CeOsB2 in Pnma | r2SCAN meta-GGA | bulk modulus 213 GPa
CrBe2ZnN4 in I-4 | HSE06 hybrid DFT | theoretical least direct gap 2.42 eV
TaHgO3 in P-31m | r2SCAN+rVV10 | theoretical band gap 2.5 eV
V2Cs3Br7 in Cmmm | r2SCAN meta-GGA | density 4.17 g/cm³ | energy above competing phases 25 meV/atom | cohesive energy 3.42 eV/atom
Al3Ti5N in P6_3/mcm | r2SCAN meta-GGA | net moment 0.0 μB per atom
Tc3Nb3Na2Te6 in P3_1 | r2SCAN+rVV10 | net moment 0.0 μB per atom
InLu2Li in Fm-3m | r2SCAN meta-GGA | net moment 0.0 μB per atom
β-Li3N, start: r²SCAN | G0W0@r2SCAN | least direct gap by G0W0 from r2SCAN 3.82 eV | excess of the least direct gap over the band gap by G0W0 from r2SCAN 1.03 eV
CrIn2CsCl6 in Cm | r2SCAN+U | largest atomic moment 2.86 μB | magnetisation 0.00 T | lead of parallel spins over the best other order -16 meV per magnetic atom
KWF6 in Immm | r2SCAN+U | volume 23 Å³ per atom
Ru3ReNb2Ge2 in Pn-3m | r2SCAN meta-GGA | net moment 0.1 μB per atom
MgY2GeO6 in R3 | HSE06 hybrid DFT | theoretical least direct gap 6.52 eV
CuLa2SbS5 in Ima2 | r2SCAN+rVV10 | volume 21 Å³ per atom
MnAgF3 in R-3 | r2SCAN+U (remark: the magnetic order is undecided) | largest atomic moment 4.24 μB | magnetisation 0.79 T | lead of parallel spins over the best other order -0.2 meV per magnetic atom
FeCoK2Te3 in Cm | r2SCAN meta-GGA | largest atomic moment 3.40 μB | magnetisation 0.00 T | lead of parallel spins over the best other order -55 meV per magnetic atom
MoBO3 in R-3c | r2SCAN meta-GGA | volume 10 Å³ per atom
defect chalcopyrite In2ZnSe4, start: r²SCAN | G0W0@r2SCAN | least direct gap by G0W0 from r2SCAN 2.22 eV | excess of the least direct gap over the band gap by G0W0 from r2SCAN 0.00 eV [observed: smallest direct gap = 1.82 eV (thiogallate, 300 K, optical)]
LaYO3 in R3c, temperature: 300 | Boltzmann equation in PET-MAD, on a structure that the potential relaxed and DFT didn't | share of the lattice thermal conductivity that is tunnelling between modes at 300 K by the Boltzmann equation in a learned potential 4 % | share of the heat-carrying phonons' scattering that is by four-phonon collisions at 300 K by the Boltzmann equation in a learned potential 5 % | free path beyond which half of the heat is carried at 300 K by the Boltzmann equation in a learned potential 79.1 nm | lattice thermal conductivity along a at 300 K by the Boltzmann equation in a learned potential 7.23 W/(m K) | lattice thermal conductivity along b at 300 K by the Boltzmann equation in a learned potential 7.23 W/(m K) | lattice thermal conductivity along c at 300 K by the Boltzmann equation in a learned potential 6.29 W/(m K)
Al2Co4MnTa in R-3m | r2SCAN meta-GGA | net moment 0.8 μB per atom
Fe4B6O13 in I-42m | harmonic phonons (r2SCAN+U, with PBEsol+U's Born charges) | lowest optical phonon at Γ (negative if imaginary) by r2SCAN+U 118 cm⁻¹ | highest phonon at Γ without the LO shift by r2SCAN+U 1085 cm⁻¹ | lowest phonon among the waves that double the cell (negative if imaginary) by r2SCAN+U 91 cm⁻¹ | most imaginary phonon (negative, or 0 if there is none) by r2SCAN+U 0 cm⁻¹ | top of the phonon spectrum by r2SCAN+U 1167 cm⁻¹ | mean phonon frequency by r2SCAN+U 581 cm⁻¹
Ir2Co7Gd3B6 in Cmmm | r2SCAN meta-GGA | largest atomic moment 7.09 μB | magnetisation 1.09 T | size of the spin polarisation at Fermi level 26 %
CuNa2Te2 in I4/mmm | r2SCAN+rVV10 | density 4.65 g/cm³ | energy above competing phases 90 meV/atom | cohesive energy 2.89 eV/atom
rhombohedral Cr2S3 | HSE06 hybrid DFT | narrowing of the HSE06 gap on aligning the spins 0.47 eV | HSE06 gap with parallel spins 0.87 eV
half-Heusler LuPdBi in F-43m | HSE06 hybrid DFT | theoretical band gap 0.0 eV
Cr2HgO7 in R-3c | PBEsol, on the structure from r2SCAN+U, of the electrons alone | refractive index in PBEsol 2.025 | birefringence in PBEsol 0.154
Au3BiI6 in P-1 | r2SCAN+rVV10 | net moment 0.0 μB per atom
TaTiN2 in I4_1/amd | r2SCAN meta-GGA | shear modulus 173.6 GPa | Young's modulus 442 GPa
CuAuTe2 in Pmm2 | r2SCAN meta-GGA | volume 25 Å³ per atom
CrCsO3F in Cc | r2SCAN meta-GGA | energy of formation -2.2 eV per atom
IrRbCl6 in R-3 | r2SCAN+rVV10 | volume 25 Å³ per atom
Au3Ho in Pmmn | r2SCAN meta-GGA | shear modulus 24 GPa | Young's modulus 68 GPa
ZrO2 in P-43m | HSE06 hybrid DFT | volume 11 Å³ per atom [observed: ZrO2 (P21/c): volume = 11.88 Å³/atom (diffraction)]